With r2SCAN, we obtain for LaHgSi (I41md) (remark: without LO-TO splitting) a highest phonon wavenumber at q = 0 (without LO–TO splitting) of 315 cm^-1. Calculations on Pb3CdSSe3 (Imm2) (+0.5% biaxial strain in the (001) plane) with rVV10 (remark: without LO-TO splitting) yield a highest phonon wavenumber at q = 0 (without LO–TO splitting) of 203 cm^-1. Calculations on ZnAlPO (Pca2_1, #29) with PBEsol (remark: without LO-TO splitting) yield a highest phonon wavenumber at q = 0 (without LO–TO splitting) of 622 cm^-1. With rVV10, we obtain for HfZr2S3Se3 (P3m1, #156) (remark: without LO-TO splitting) a highest phonon wavenumber at q = 0 (without LO–TO splitting) of 310 cm^-1. Experiment gives unstrained Si (4-layer polytype, P63/mmc) a highest zone-centre phonon of 516 cm⁻¹ (powder, Raman at room temperature). Calculations on hexagonal diamond Si (P6_3/mmc, #194) (ε_[0001] = +1%, uniaxial) with r2SCAN (remark: without LO-TO splitting) yield a highest phonon wavenumber at q = 0 (without LO–TO splitting) of 512 cm^-1. Calculations on CaAl2Se4 (Cccm, #66) with r2SCAN (remark: without LO-TO splitting) yield a highest phonon wavenumber at q = 0 (without LO–TO splitting) of 437 cm^-1. With HSE06, we obtain for CsK2InCl4 (P2/m, #10) (remark: without LO-TO splitting) a highest phonon wavenumber at q = 0 (without LO–TO splitting) of 150 cm^-1. Calculations on Hf3TaCN3 (Pmmm, #47) with MACE-MPA-0 (machine-learned potential) (remark: without LO-TO splitting) yield a highest phonon wavenumber at q = 0 (without LO–TO splitting) of 569 cm^-1. Calculations on HfTaF6 (Fm-3m, #225) (cell parameters taken from HfVF6) with SevenNet-l3i5 (machine-learned potential) (remark: without LO-TO splitting) yield a highest phonon wavenumber at q = 0 (without LO–TO splitting) of 567 cm^-1. Calculations on AgCuMgSiTe4 (I-4, #82) with PET-OMat-S (machine-learned potential) (remark: without LO-TO splitting) yield a highest phonon wavenumber at q = 0 (without LO–TO splitting) of 340 cm^-1. Calculations on In3Al2P3Sb2 (R3m) with SevenNet-0 (machine-learned potential) (remark: without LO-TO splitting) yield a highest phonon wavenumber at q = 0 (without LO–TO splitting) of 400 cm^-1. With r2SCAN, we obtain for Mg2Zn3SSe4 (R3m, #160) (biaxially strained by +1.6% in the (10-10) plane, cell otherwise fixed) (remark: without LO-TO splitting) a highest phonon wavenumber at q = 0 (without LO–TO splitting) of 325 cm^-1.